tetragonal Nb2HfCN2 in I4/mmm / PET-OMAD-S (machine-learned potential) / formation energy per atom: -1.19 eV per atom
trigonal TiSiC2 in P3m1 / PBEsol / mh* (harmonic average over directions): 0.335 m_e / Hill-averaged shear modulus GH: 77.91 GPa / aggregate Young's modulus Y (VRH): 204.3 GPa / single-crystal elastic constant C11: 346.0 GPa / single-crystal elastic constant C12: 131.2 GPa
bct Sn in I4/mmm / PBE / direction-averaged ρλ: 6.442 10⁻¹⁶ Ω m² / resistivity–mean free path product in the basal plane: 6.260 10⁻¹⁶ Ω m² / ρλ product along [001]: 6.840 10⁻¹⁶ Ω m² / polycrystalline Poisson's ratio ν (Hill average): 0.426 / polycrystalline P-wave velocity: 2.808 km s⁻¹ / polycrystalline transverse sound velocity: 1.008 km s⁻¹ [experiment: Sn (I41/amd): Poisson's ratio = 0.34 (298 K), transverse speed of sound = 1670 m/s (298 K, rolled); Sn (white, I41/amd): longitudinal speed of sound = 3.3 km/s (298 K)]
cubic BP, +1.2% isotropic strain within the (001) plane / PBEsol+D3(BJ) / atomic volume: 11.5 Å^3/atom [experiment: unstrained BP (F-43m): volume = 11.68 Å³/atom (diffraction)]